Simulation summary

| compound | symmetry | method | remark | calculated bandgap energy [eV] | measured |
|---|---|---|---|---|---|
| AlO5ScTi | Pnma | r²SCAN | - | 3.9 | - |
| LiGaAl2As2Se2 | Pmc21 | r²SCAN | - | 1.9 | - |
| La4Co5Ru | C2/m | r²SCAN | - | 0.0 | - |
| Bi5Ca3LaMn | Amm2 | r²SCAN | - | 0.0 | - |
| SrRu2O6 | Pnma | HSE06 | - | 1.5 | SrRu2O6 (P-31m): band gap 0.4 eV (single crystal, 10 K, Ru L3 RIXS) |
| LiMn3 | Fm-3m | r²SCAN | - | 0.0 | - |
| CoFe4Pd6Pt7 | Pmm2 | r²SCAN | - | 0.0 | - |
| KNa4PI2 | R-3m | r²SCAN | - | 0.8 | - |
| CuRuO4 | Cmmm | r2SCAN+U | - | 0.2 | - |
| In3La2N5 | R-3m | r²SCAN | - | 0.9 | - |
| BrO6P2Pm | P2_1 | r2SCAN+rVV10 | 4f levels left out | 4.0 | - |
| bismuth antimonide | Pmma | r2SCAN+D4 | - | 0.0 | - |
| MnP5Sc3Ti | R-3m | r2SCAN+rVV10 | - | 0.0 | - |
| NiSe4 | I4/mmm | r2SCAN+rVV10 | - | 0.0 | - |
| Rb3Sb2Sm | Pccm | HSE06 | 4f levels left out | 1.4 | - |
| ordered Cs0.875Li0.125Si | Pa-3 | HSE06 | - | 2.0 | - |
| AuMnNbS4 | P3m1 | HSE06+D3 | - | 0.0 | - |
| CoN4VY2 | C2/m | HSE06 | - | 0.4 | - |
| NbO3Sc | Pbca | r²SCAN | - | 1.9 | - |
| NaYV2O6 | Pmn21 | r²SCAN | - | 0.0 | - |
| orthorhombic B6S | - | HSE06 | - | 3.9 | - |
| Fe6Li9O32P8V | Pm | r2SCAN+U | - | 1.2 | - |
| CuNbCO5 | P-1 | r2SCAN+rVV10 | - | 1.2 | - |
| P2S4Se | C2 | TASK | - | 2.9 | - |
| Lu3O4 | Fd-3m | r²SCAN | - | 0.0 | - |
| As2Se5Si | P2_1/c | r²SCAN | - | 2.0 | - |
| BaNbO4Rb | P2_12_12_1 | evGW0 | - | 6.9 | - |
| KMoNbO6 | P4_1 | HSE06 | - | 4.1 | - |
| Ag2MnS8V3 | P2_13 | r2SCAN+rVV10 | - | 0.0 | - |
| mercury(II) chromate | P2_1/c | r²SCAN | - | 2.2 | - |
| aluminum(III) oxide | Pna2_1 | HSE06 | - | 7.0 | Al2O3 (α, R-3c): band gap 8.7 eV (single crystal) |
| CaSeO4 | Imma | DD-r2SCANH with spin-orbit coupling | - | 7.8 | - |